monoclinic Cu2HfS2Se (001) (C2/m), 19.9 Å slab by TM => electron affinity (EA) 3.83 eV
tetragonal TiPt2Cu (P4/mmm) by HSE06 => computed band gap E_g 0.00 eV
tetragonal Tb2Pd2In (P4/mbm) by HSE06 => computed band gap E_g 0.00 eV
cubic BaCaZnIn (F-43m) by PBEsol => density of states within about 0.4 eV of the Fermi energy 0.726 states/eV per atom
orthorhombic Pb3Mg2Se2Te3 (Immm) by r2SCAN => formation energy -0.77 eV atom⁻¹
kesterite-type Cu2ZnGeTe4, In_Cu (site 1 of 2), 1 out of 10 by vdW-DF3-opt2 (remark: doubtful: it includes the strain energy of another functional's geometry) => energy of substitution 0.26 eV
orthorhombic Mg2NiGa8 (Cmmm) by r²SCAN+SOC => density of states within about 0.4 eV of the Fermi energy 0.335 states/eV per atom
tetragonal Sr2GaNbO6 (100) (I4/m), 11.1 Å slab by r2SCAN => electron affinity (EA) 2.85 eV
monoclinic PdV2S2Se4 (C2/m) by LDA => density of states within about 0.2 eV of the Fermi energy 0.282 states/eV per atom
orthorhombic HfTi5In6 (Immm), neutral V_In (next to 2 Hf, 4 In and 6 Ti), 36 atoms per supercell, pure elements as reference by HSE06 (remark: doubtful: it includes the strain energy of another functional's geometry) => formation energy 2.56 eV
trigonal SrRuOsO6 (P312), N_O, 5.56% N substitution by LDA (remark: doubtful: the moment doesn't fit the electron count, so bands are partly filled on this k-mesh) => total spin moment m_s of the cell 0.657 μB, maximum site-projected spin moment 0.644 μB
Sr2ZnO2I2 (C2/m), S substituting for I, 1 in 12 by PBEsol => computed largest energy gap near the Fermi level 3.068 eV, computed E_LUMO − E_HOMO 0.074 eV
monoclinic Ag5Cu3 (100) (C2/m), 13.5 Å slab by LDA => WF 4.56 eV
MnV2O4 (I41/amd), Pb substituting for V, 1 in 8 by HSE06 (remark: not the ground state) => density of states within about 0.4 eV of the Fermi energy 0.045 states/eV per atom, spin polarisation in the vicinity of the Fermi level 99.37 %, total spin moment m_s of the cell 33 μB, maximum site-projected spin moment 4.264 μB
hexagonal VNiGa (11-20) (P-6m2), 6.1 Å slab by HSE03 => computed band gap E_g 0.00 eV
monoclinic Ba3SrPd4Te4 (C2) by PBEsol => formation energy -1.16 eV atom⁻¹
rhombohedral TiTaW2Mo4 (R-3m) by PET-OMat-S (machine-learned potential) => formation energy -0.13 eV atom⁻¹
hexagonal MoPt5 (P-62m) by r2SCAN => unit-cell edge length a 4.809 Å, unit cell dimension c 4.570 Å, D_calc 19.44 g/cm³, average nearest-neighbor distance ⟨d_NN⟩ 2.756 Å, shortest interatomic distance 2.735 Å
tetragonal YRuSi (P4/nmm), Pd_Ru, 1 out of 8 by optB86b-vdW (remark: doubtful: it includes the strain energy of another functional's geometry) => energy of substitution -0.40 eV
trigonal Au3Sb2 (11-20) (P-3m1), 9.9 Å slab by r2SCAN (remark: doubtful) => density of states within about 0.2 eV of the Fermi energy 0.421 states/eV per atom
trigonal YAgSe2 (P-3m1) by optB88-vdW => average electron effective mass 0.62 m_0
Sc8Bi3SbS4 (Fmm2) by HSE06 => density of states within about 0.4 eV of the Fermi energy 0.392 states/eV per atom, enthalpy of mixing ΔH_mix from the Pmmn end members Sc2SbS and Sc2BiS 1.275 meV atom⁻¹
hexagonal HfZrTiN3 (P-6m2) by HSE12s => density of states within about 0.4 eV of the Fermi energy 0.225 states/eV per atom
rhombohedral HgGeF6 (R-3), neutral V_F, calculated in a cell of 32 atoms by r2SCAN => computed largest energy gap near the Fermi level 2.541 eV, computed E_LUMO − E_HOMO 0.000 eV
LuScNi2Ga4 (Amm2) by PBEsol => longitudinal sound velocity v_l (polycrystalline) 4.985 km/s, aggregate shear-wave velocity V_S 2.836 km/s, Debye temperature from elastic constants 376.5 K
EuGa2Al2 (I4/mmm), neutral Al vacancy, 25-atom cell, from the pure elements by HSE06 (remark: doubtful: it includes the strain energy of another functional's geometry) => formation energy 0.79 eV
orthorhombic mercury sulfide (Pmn2_1) by r2SCAN => median optical transition energy E_med 4.064 eV
NaBeAs (P63/mmc), neutral As interstitial, 54-atom cell, from the pure elements by vdW-DF2 (remark: doubtful: it includes the strain energy of another functional's geometry) => formation energy 2.26 eV
InCrS3, neutral Cr_In in a sheet, calculated in a cell of 20 atoms by PBEsol (remark: doubtful) => ionization energy 5.76 eV
CdHgSeTe (Pmc21), (010) surface, 7.7 Å film by HSE06 => computed band gap E_g 1.54 eV
cubic perovskite BaFeO3 by LDA => net magnetic moment μ 0.71 μB per atom; vs experimental value: saturation moment per atom 0.7 μB (cubic perovskite, powder, in a saturating field, magnetisation)
aluminum antimonide, Cl_Sb, 1 out of 16 by HSE06 => computed largest energy gap near the Fermi level 1.082 eV, computed E_LUMO − E_HOMO 0.337 eV; vs experimental value: undoped AlSb (sphalerite, F-43m): band gap 1.6 eV (298 K)